First-principles data

Ge2Sb2Se5 (P-3m1), sheet, 1 layer by HSE06@PBE → computed minimum direct band gap 0.916 eV
10H-plumbous iodide (P3m1), two-dimensional crystal, 3L by PBE0@PBE → computed minimum direct band gap 3.700 eV [expt.: PbI2 (R-3m): band gap 2.98 eV (film, 1 layer, scanning tunnelling spectroscopy)]
GdFeO3-type barium zirconium trisulfide, (100) face, 14.2-Å-thick slab by GGA-PBEsol → computed minimum direct band gap 1.151 eV [expt.: bulk BaZrS3 (Pnma): band gap 1.92 eV (single crystal, 295 K, band-to-band photoluminescence)]
KF (Fm-3m), (110) surface, 3.8 Å film by GGA-PBEsol → computed minimum direct band gap 4.952 eV [expt.: bulk KF (rocksalt, Fm-3m): band gap 10.7 eV]
ordered Cd0.5Mg0.5Cl2 (C2/m) by PBE0 → computed minimum direct band gap 6.254 eV
PtSn3Se8 (C2/m), two-dimensional crystal, 2L by rev-vdW-DF2 → computed minimum direct band gap 0.703 eV
wolframite InTaO4 (P2/c) by HSE06@PBE → computed minimum direct band gap 5.603 eV
NbTaO5 (P21/m), (010) face, 7.7-Å-thick slab by GGA-PBEsol → computed minimum direct band gap 2.914 eV
CdI2-type magnesium diiodide, two-dimensional crystal, 2L by LDA (VWN) → computed minimum direct band gap 3.710 eV
rock-salt lithium hydride, (001) face, 22.1-Å-thick slab by r²SCAN → computed minimum direct band gap 3.259 eV
GaAl2P3 (P3m1), (11-20) surface, 5.8 Å film by HSE06@PBE → computed minimum direct band gap 1.336 eV
2H-gallium monosulfide, two-dimensional crystal, 2L by LDA → computed minimum direct band gap 2.120 eV [expt.: bulk GaS (P63/mmc): smallest direct gap 2.8 eV (298 K, approximate one-photon absorption edge)]